First-principles data

[r2SCAN] baddeleyite-type TiO₂ (001) in P2₁/c, no. 14, d_slab = 9.9 Å: theoretical band gap = 3.18 eV [experimental value: bulk TiO2 (phase not stated): band gap 3.03 eV (0 K)]
[HSE06@PBE] Ga₃Te₂Se in Cm, no. 8: theoretical band gap = 1.19 eV [experimental value: Ga3Te2Se (alloy, C2/m): band gap 1.78 eV (nanostructure, room-temperature photoluminescence)]
[PBEsol] NbN, (112̄0)-oriented film, about 8 Å thick, with zirconium in place of the outermost niobium: theoretical band gap = 0.00 eV
[r2SCAN+D4] Sb₂SSeTe in R3m, no. 160, two-dimensional (2D) nanosheet, 3 ML: theoretical band gap = 0.51 eV
[HSE06+D3(BJ)] InGaAs₂ (112̄0) in P3m1, no. 156, d_slab = 8.4 Å: theoretical band gap = 1.75 eV [experimental value: Ga0.5In0.5As (alloy): band gap 0.8 eV (polycrystal, 100 K, direct, n = 5e16 to 2.5e18 cm-3, photoconductivity)]
[PBE0@PBE] SbAsO₄ in P2₁/m, no. 11: theoretical band gap = 5.12 eV
[PBE] MgScGaO₄ (112̄0) in R3m, no. 160, d_slab = 8.3 Å: theoretical band gap = 3.04 eV
[PBEsol] Ca₄Si₆BC in R3, no. 146: theoretical band gap = 0.00 eV
[r2SCAN] Mo₃WO₁₂ in Im3̄m, no. 229: theoretical band gap = 0.34 eV
[PBE0@PBE] vacancy-ordered double perovskite Rb₂SnCl₆ (111), d_slab = 17.5 Å: theoretical band gap = 4.77 eV [experimental value: bulk Rb2SnCl6 (Fm-3m): optical gap 4.42 eV (powder, diffuse reflectance)]
[PBEsol] LiMgAs in F4̄3m, no. 216: theoretical band gap = 1.25 eV
[HSE06] Cs₂WCl₆, (110)-oriented film, about 7 Å thick, with fluorine in place of the outermost chlorine: theoretical band gap = 0.83 eV
[rVV10] PbCdSSe (112̄0) in P3m1, no. 156, d_slab = 6.1 Å: theoretical band gap = 1.02 eV
[r2SCAN] Nb₂V₂CN₃ (010) in Cm, no. 8, d_slab = 4.6 Å: theoretical band gap = 0.00 eV
[HSEsol] TlIn2P3 in P3m1: theoretical band gap = 0.59 eV
[r2SCAN] SnSi₂CGe₂ (010) in Cm, no. 8, d_slab = 3.7 Å: theoretical band gap = 0.93 eV